BaV3Rh5 (space group P-1); r²SCAN; largest atomic moment: 1.18 μB; magnetisation: 0.01 T; size of the spin polarisation at Fermi level: 4 %
Na₂MnO₄ (sodium manganate) (space group Cmcm); r2SCAN+U (remark: the magnetic order is undecided); largest atomic moment: 0.84 μB; magnetisation: 0.12 T; lead of parallel spins over the best other order: 0.0 meV per magnetic atom
Al₂Co₅Te₃ (space group P3̄m1); r2SCAN+rVV10 (remark: the magnetic order is undecided); largest atomic moment: 2.13 μB; magnetisation: 0.00 T; size of the spin polarisation at Fermi level: 0.00 %; lead of parallel spins over the best other order: 0.0 meV per magnetic atom
LiCoO2 (space group Pna21); r2SCAN+U; largest atomic moment: 2.76 μB; magnetisation: 0.00 T; lead of parallel spins over the best other order: -147 meV per magnetic atom
Ca₅CAs₂ (space group P2₁/c); r²SCAN; largest atomic moment: 0.12 μB
AlBeMn₂ (space group F4̄3m); r²SCAN; largest atomic moment: 3.27 μB; magnetisation: 0.04 T; size of the spin polarisation at Fermi level: 16 %
PdNiF₄ (space group P2₁); r2SCAN+U; largest atomic moment: 1.75 μB; magnetisation: 0.00 T; lead of parallel spins over the best other order: -15 meV per magnetic atom
Pd₂FeGe₃ (space group Pnma); GGA-PBEsol; largest atomic moment: 1.21 μB; magnetisation: 0.00 T; size of the spin polarisation at Fermi level: 0.00 %; lead of parallel spins over the best other order: -11 meV per magnetic atom
Sn₃TiSb₅ (space group P4/m); r2SCAN+rVV10 (remark: the magnetic order is undecided); largest atomic moment: 0.43 μB; magnetisation: 0.01 T; size of the spin polarisation at Fermi level: 6 %; lead of parallel spins over the best other order: 1 meV per magnetic atom
FeMnB₂ (space group I4₁md); GGA-PBEsol; largest atomic moment: 1.67 μB; magnetisation: 1.20 T; size of the spin polarisation at Fermi level: 31 %; lead of parallel spins over the best other order: 6 meV per magnetic atom; vs lab value: FeMnB2 (alloy, Pnma): saturation moment per atom 0.6816 μB (magnetometry)
Sc2Mn5 (space group P-1); r²SCAN (remark: the magnetic order is undecided); largest atomic moment: 3.67 μB; magnetisation: 0.14 T; size of the spin polarisation at Fermi level: 2 %
Fe4Ge3 (space group P21/m); r²SCAN; largest atomic moment: 2.57 μB; magnetisation: 0.00 T; size of the spin polarisation at Fermi level: 0.00 %; lead of parallel spins over the best other order: -9 meV per magnetic atom
VAl₂Te₄ (space group P3̄m1); r2SCAN+rVV10; largest atomic moment: 2.56 μB; magnetisation: 0.00 T; lead of parallel spins over the best other order: -6.4 meV per magnetic atom
Al₂Rh₂FeSc (space group P4/mmm); r²SCAN; largest atomic moment: 2.16 μB; magnetisation: 0.00 T; size of the spin polarisation at Fermi level: 0.00 %; lead of parallel spins over the best other order: -65 meV per magnetic atom
Cr₅Ge (space group P3̄m1); r²SCAN; largest atomic moment: 3.04 μB; magnetisation: 0.00 T; size of the spin polarisation at Fermi level: 0.00 %; lead of parallel spins over the best other order: -237 meV per magnetic atom
V₄In₂MnCu₂O₁₆ (space group C2/m); r2SCAN+U (remark: the magnetic order is undecided); largest atomic moment: 4.13 μB; magnetisation: 0.12 T; lead of parallel spins over the best other order: -20 meV per magnetic atom